Calculated properties

monoclinic CoNiGeSi in P2_1/m (-3% biaxial strain parallel to (001)) was studied in SevenNet-0 (machine-learned potential), where its volume equals 13 Å³ per atom. monoclinic La3Co4In4 in C2/m was studied in PBE, where its volume equals 22 Å³ per atom. rock-salt hafnium mononitride was studied in LDA, where its volume equals 11 Å³ per atom. In experiments on it, the volume is 11.53 Å³/atom (diffraction). Ni2OSBr2 in Pmm2 was studied in rev-vdW-DF2, where its volume equals 18 Å³ per atom. Within PET-OMAD-S (machine-learned potential), tetragonal La2AuAgAl6 in P4mm (uniaxial [010] strain of -1%) is found to have a volume of 20 Å³ per atom. Within MACE-MPA-0 (machine-learned potential), NiAs-type zirconium monotelluride in P6_3/mmc is found to have a volume of 24 Å³ per atom. In experiments on it, the volume is 22.75 Å³/atom (diffraction). SnSi4C5 in R3m was studied in LAK, where its volume equals 12 Å³ per atom. orthorhombic ordered In0.75Ga0.25Se in Cmmm was studied in PBEsol, where its volume equals 24 Å³ per atom. Within PBE+D3(BJ), trigonal TaNbS3Se in P3m1 (+0.8% biaxial strain parallel to (0001)) is found to have a volume of 20 Å³ per atom. cubic Cd2C in Fm-3m was studied in PBEsol, where its volume equals 16 Å³ per atom. Al4P2AsSb in Pmm2 was studied in GFN1-xTB (tight binding), where its volume equals 22 Å³ per atom. Within AM05, trigonal InGaNAs in P3m1 is found to have a volume of 19 Å³ per atom.